Simulation summary

cubic trimanganese silicide (space group #225) was studied in PBE+D3, where its ΔEf equals -0.41 eV/atom. In experiments on Mn3Si (Fm-3m), the formation enthalpy is -25.6 kcal/mol (298 K). tetragonal lanthanum copper oxyselenide (space group #129) was studied in r2SCAN+D3, where its ΔEf equals -2.24 eV/atom. akimotoite (MgSiO3) (space group R-3) was studied in PBE, where its ΔEf equals -2.68 eV/atom. As measured, MgSiO3 (R-3) has a formation enthalpy of -3.0875 eV/atom (ilmenite, 298 K). Within revTPSS, hexagonal vanadium disilicide is found to have a ΔEf of -0.65 eV/atom. Measurements on it find a formation enthalpy of -30 kcal/mol (298 K). Fe4O5 (space group Cmcm) was studied in rVV10, where its ΔEf equals -1.25 eV/atom. cubic lanthana (space group #206) was studied in PBEsol, where its ΔEf equals -3.47 eV/atom. Experiment gives La2O3 (A-type, P-3m1) a formation enthalpy of -1793.7 kJ/mol (298 K). Ni3S2 (space group R32) was studied in optB86b-vdW, where its ΔEf equals -0.41 eV/atom. Measurements on it find a formation enthalpy of -216 kJ/mol (298.15 K, high-temperature oxide-melt solution calorimetry). Within LDA, tetragonal RuIn3 (space group #136) is found to have a ΔEf of -0.16 eV/atom. Within LAK, tetragonal YAg2 (space group #139) is found to have a ΔEf of -0.18 eV/atom. As measured, it has a formation enthalpy of -79.8 kJ/mol, or -0.2757 eV/atom (high-temperature direct synthesis calorimetry). tetragonal Re2Al (space group #139) was studied in HSE06, where its ΔEf equals -0.34 eV/atom. Within SCAN, orthorhombic lithium thiogermanate (space group #62) is found to have a ΔEf of -1.22 eV/atom. Within AM05, B2 LuPd is found to have a ΔEf of -0.88 eV/atom. Within revPBE, B11 TiAu (space group #129) is found to have a ΔEf of -0.43 eV/atom. monoclinic BGSe (space group #7) was studied in optB88-vdW, where its ΔEf equals -0.89 eV/atom. Within PBE0, cubic zirconium monocarbide is found to have a ΔEf of -0.98 eV/atom. In experiments on ZrC (Fm-3m), the formation enthalpy is -201.1 kJ/mol (298 K). wurtzite zinc sulphide (space group #186) was studied in r2SCAN, where its ΔEf equals -0.98 eV/atom. As measured, ZnS (sphalerite, F-43m) has a formation enthalpy of -205.98 kJ/mol (298.15 K). Within HSE06+D3, barite-type lead(II) sulfate (remark: D3 may have made this false) is found to have a ΔEf of -1.55 eV/atom. When it is measured, the formation enthalpy is -919.94 kJ/mol (anglesite, 298 K). Within r2SCAN+D3, KAg2SbS3 (space group P-1) is found to have a ΔEf of -0.55 eV/atom. Within rev-vdW-DF2, orthorhombic LaNi (space group #63) is found to have a ΔEf of -0.36 eV/atom. Measurements on it find a formation enthalpy of -49.6 kJ/mol (298 K, high temperature calorimetry). Within HSE06, rhombohedral zinc germanate is found to have a ΔEf of -1.67 eV/atom. Within LAK, Cu3SbSe3 (space group Pnma) is found to have a ΔEf of -0.20 eV/atom. Experimentally, it has a formation enthalpy of -164 kJ/mol (298 K, EMF). monoclinic KBaB5O9 (space group #14) was studied in revPBE+D3, where its ΔEf equals -2.50 eV/atom. Within B3LYP, rock salt thorium mononitride is found to have a ΔEf of -1.62 eV/atom. As measured, it has a formation enthalpy of -93.5 kcal/mol, or -2.03 eV/atom (single crystal, 298 K). Within HSE06, cubic RbBi2 (space group #227) is found to have a ΔEf of -0.30 eV/atom.